Calculated properties

Q: What does DFT-r2SCAN give for MgAl2ZrN4 in I-4?
A: The formation energy is -1.46 eV/atom.

Q: What does r2SCAN+U give for AgMn<sub>2</sub>FeO<sub>6</sub> in C2/m?
A: The formation energy is -1.52 eV/atom.

Q: What does DFT-r2SCAN give for LiEuSb in P63/mmc?
A: The formation energy is -1.05 eV/atom.

Task: estimate the DFT-r2SCAN result for CaBiO2Cl in I4mm.
Answer: formation energy -2.21 eV/atom

Q: What does r2SCAN+rVV10 give for IrSCl<sub>3</sub> in Cm?
A: The formation energy is -0.65 eV/atom.

Q: What does DFT-r2SCAN give for LaH(CN2) in P21/m?
A: The formation energy is -0.89 eV/atom.

Task: estimate the DFT-r2SCAN result for LiAg2VS4 in I-4.
Answer: formation energy -0.74 eV/atom

Task: estimate the DFT-r2SCAN result for BaRh<sub>6</sub>P<sub>4</sub> in I4/mmm.
Answer: formation energy -0.97 eV/atom

Task: estimate the DFT-r2SCAN result for TiTc2Ge in Fm-3m.
Answer: formation energy -0.41 eV/atom

Task: estimate the DFT-PBE result for ZrBH in P6<sub>3</sub>/mmc.
Answer: formation energy -0.78 eV/atom

Q: What does r2SCAN+rVV10 give for LiTl<sub>2</sub>VBr<sub>6</sub> in C2/m?
A: The formation energy is -1.20 eV/atom.

Task: estimate the DFT-r2SCAN result for LiMg<sub>6</sub>MnO<sub>8</sub> in P4/mmm.
Answer: formation energy -2.75 eV/atom

Q: What does DFT-PBE give for ScAuGe in P6<sub>3</sub>mc?
A: The formation energy is -0.73 eV/atom.

Q: What does DFT-PBE give for Be<sub>6</sub>Si<sub>3</sub>N<sub>8</sub> in P-4m2?
A: The formation energy is -0.49 eV/atom.

Task: estimate the DFT-r2SCAN result for half-Heusler LiGaSn in F-43m.
Answer: formation energy -0.25 eV/atom

Task: estimate the DFT-r2SCAN result for K<sub>6</sub>TcAs<sub>4</sub> in P6<sub>3</sub>mc.
Answer: formation energy -0.52 eV/atom

Q: What does r2SCAN+rVV10 give for MnTe in Pnma?
A: The formation energy is -0.52 eV/atom.
Measurements on MnTe (P63/mmc) find a formation enthalpy of -109 kJ/mol (at 298 K, from electromotive forces at 300–450 K).

Task: estimate the DFT-PBE result for Li<sub>14</sub>Si<sub>5</sub> in R3m.
Answer: formation energy -0.26 eV/atom

Q: What does r2SCAN+U give for Ba<sub>3</sub>MnRu<sub>2</sub>O<sub>9</sub> in P-3m1?
A: The formation energy is -2.29 eV/atom.

Q: What does r2SCAN+rVV10 give for NaCaAs in P-62m?
A: The formation energy is -1.03 eV/atom.

Task: estimate the DFT-PBE result for IrAl<sub>3</sub> in Pm-3n.
Answer: formation energy -0.60 eV/atom

Q: What does DFT-HSE06 give for LiBeGeO<sub>3</sub> in P-1?
A: The formation energy is -2.16 eV/atom.

Q: What does DFT-PBE give for BaVIr<sub>5</sub>P<sub>2</sub> in P4/mmm?
A: The formation energy is -0.61 eV/atom.

Task: estimate the r2SCAN+rVV10 result for TlNbSe2 in P-6m2.
Answer: formation energy -0.82 eV/atom

Q: What does r2SCAN+rVV10 give for InTaCl6 in C2/c?
A: The formation energy is -1.53 eV/atom.

Q: What does r2SCAN+rVV10 give for MnNi<sub>2</sub>N in Pbcm?
A: The formation energy is -0.25 eV/atom.

Task: estimate the r2SCAN+U result for CrVO3 in P2/c.
Answer: formation energy -2.44 eV/atom

Q: What does DFT-PBE give for ScCrFeB<sub>6</sub> in Pmma?
A: The formation energy is -0.58 eV/atom.

Task: estimate the r2SCAN+U result for K2CrSnF6 in I4/mmm.
Answer: formation energy -2.67 eV/atom

Q: What does r2SCAN+rVV10 give for Rb2TcNCl5 in Pnma?
A: The formation energy is -1.46 eV/atom.

Q: What does HSEsol give for AgBiSnSe3 in P3m1?
A: The formation energy is -0.34 eV/atom.

Q: What does DFT-PBE give for minrecordite CaZn(CO<sub>3</sub>)<sub>2</sub>?
A: The formation energy is -1.84 eV/atom.